Computed values

DFT (r2SCAN) run on In₂BiP in P4̄m2 finished: V/N = 31.6 Å³ per atom
hybrid DFT (HSE06) run on CdS in P42/mnm finished: ΔE_f = -0.71 eV/atom; vs experiment: CdS (hexagonal, P63mc): formation enthalpy = -161.9 kJ/mol
DFT (r2SCAN) run on Al₂O in I4₁/amd finished: density ρ = 3.108 g/cm^3, mean NN distance = 1.832 Å, lattice parameter a = 4.873 Å, cell parameter along the c axis = 6.296 Å, average distance from the Al site to its 3 nearest neighbors = 2.244 Å
DFT (PBEsol) run on Pb₃Ge₃S₂Se₄ in P3̄m1 finished: G_H = 37.75 GPa, E_VRH = 93.99 GPa, stiffness matrix element C11 = 106.6 GPa, stiffness matrix element C12 = 25.15 GPa, stiffness matrix element C13 = 48.56 GPa, stiffness matrix element C33 = 96.44 GPa
DFT (LDA) run on C₆H₆INO in P2₁, pressure: 0.5 GPa finished: harmonic average of the effective mass of holes over crystal directions = 1.525 m_e
DFT (r2SCAN) run on Pt₄CoCu₅ in C2/m finished: ΔE_f = -0.14 eV/atom
WC run on SrCd₂N₂ in P3̄m1 finished: G_H = 55.10 GPa, E_VRH = 140.1 GPa, stiffness matrix element C11 = 182.3 GPa, stiffness matrix element C12 = 64.36 GPa, stiffness matrix element C13 = 72.19 GPa, stiffness matrix element C33 = 141.2 GPa
CAM-B3LYP run on RuIn3 in P42/mnm, +2% biaxial strain in the (110) plane finished: theoretical band-gap energy = 2.67 eV
DFT (PBEsol) run on CrHg₃ in I4/mmm (remark: not the ground state) finished: net magnetic moment μ = 0.00 μ_B/atom
DFT (PBEsol) run on Mg2Zn3SSe4 in R3m finished: effective mass of electrons = 0.14 m_e
DFT (r2SCAN) run on Fe₃As in P6₃/mmc finished: Hill-averaged Poisson ratio = 0.349, isotropic aggregate V_P = 5.019 km/s, polycrystalline shear wave velocity = 2.419 km/s, Debye temperature from elastic constants = 347.7 K
hybrid DFT (HSE06) run on HfSi₄C₄Sn in Cm, (001) in-plane biaxial strain of +3% finished: theoretical band-gap energy = 0.00 eV
r2SCAN+rVV10 run on Ta2Ni2AlIn in P-4m2 (remark: doubtful) finished: effective mass of electrons = 0.27 m_e
DFT (PBEsol) run on Ti₃Au₅ in P4/mmm finished: theoretical band-gap energy = 0.00 eV
rSCAN run on ZrGe₂ in I4/mmm finished: N(E) within ~0.2 eV of E_F = 0.920 states/eV per atom, average electron speed at the Fermi level = 4.234 10⁵ m/s, energy relative to the P6222 phase = 207.5 meV/atom
PET-OMat-S (machine-learned potential) run on Ga6NAs5 in P3m1 (remark: without LO-TO splitting) finished: ω_max(Γ) = 550 cm-1
revTPSS run on Na2LaYS4 in I-4m2 (remark: doubtful: it includes the strain energy of another functional's geometry) finished: ΔE_f = -1.91 eV/atom
BEEF-vdW run on Zr₄C₃O in R3̄m finished: N(E) within ~0.2 eV of E_F = 0.345 states/eV per atom
DFT (PBEsol) run on HfTaS₂Se₂, two-dimensional (2D) nanosheet, +2.4% in-plane biaxial strain finished: N(E) within ~0.2 eV of E_F = 0.366 states/eV per atom, strain energy = 12.19 meV/atom, mean normal membrane stress (tension positive) = 2.248 N/m
vdW-DF-cx run on SAsF₃ in Pnma (remark: doubtful: it includes the strain energy of another functional's geometry) finished: ΔE_f = -0.78 eV/atom
DFT (LDA) run on Co₆PtNi in Pmm2 finished: N(E) within ~0.2 eV of E_F = 0.986 states/eV per atom, spin polarization P close to the Fermi level = -62.25 %, highest spin magnetic moment among all atomic sites = 1.667 Bohr magnetons
DFT (PBEsol) run on CeNiAlSi₃ in Cmcm finished: N(E) within ~0.4 eV of E_F = 0.861 states/eV per atom
HSE06+D3 run on CS₂ in P4₂/mnm, pressure: 1 GPa finished: theoretical minimum vertical band gap = 3.713 eV
DFT (r2SCAN) run on wolframite InTaO₄ in P2/c, shear strain of +1.5% between the [100] and [010] directions finished: mean NN distance = 1.965 Å, minimum first-shell distance around Ta = 1.893 Å, maximum first-shell Ta–neighbour separation r_max = 2.146 Å
EAM (force field) run on Co₃Pd in Pmmn finished: frequency of the lowest Γ-point optical mode (negative values denote imaginary frequencies) = 103.5 cm-1
DFT (r2SCAN) run on RbGaHf₂O₆ in P4/mmm, +4.5% biaxial strain parallel to (110), zero out-of-plane strain finished: mean NN distance = 2.113 Å, minimum first-shell distance around Ga = 1.904 Å, maximum first-shell Ga–neighbour separation r_max = 1.960 Å
DFT (LDA) run on UPt₂Ge₂ in P4/nmm finished: N(E) within ~0.2 eV of E_F = 2.200 states/eV per atom, spin polarization P close to the Fermi level = 77.17 %, highest spin magnetic moment among all atomic sites = 1.984 Bohr magnetons
DFT (PBEsol) run on ordered Sc₀.₆In₀.₄N in Immm finished: V/N = 11.7 Å³ per atom
PET-MAD-S 1.6 (machine-learned potential) run on delafossite CuAlO2 in R-3m, +2% uniaxial strain along [0001] finished: V/N = 10.0 Å³ per atom; vs experiment: unstrained CuAlO2 (R-3m): volume = 10.04 Å³/atom (diffraction)
DFT (r2SCAN) run on ordered Ta₀.₅Nb₀.₅Pd₂ in Cmmm, (001) in-plane biaxial strain of -1% finished: lattice parameter a = 4.705 Å, unit-cell parameter b = 8.333 Å, cell parameter along the c axis = 4.786 Å, density ρ = 12.38 g/cm^3, mean NN distance = 2.718 Å, minimum first-shell distance around Nb = 2.717 Å
PET-OMat-S (machine-learned potential) run on Co₂AsO₆ in P3̄1m (remark: without LO-TO splitting) finished: ω_max(Γ) = 610 cm-1
DFT (r2SCAN) run on MoVS3Se in Pm finished: N(E) within ~0.2 eV of E_F = 0.471 states/eV per atom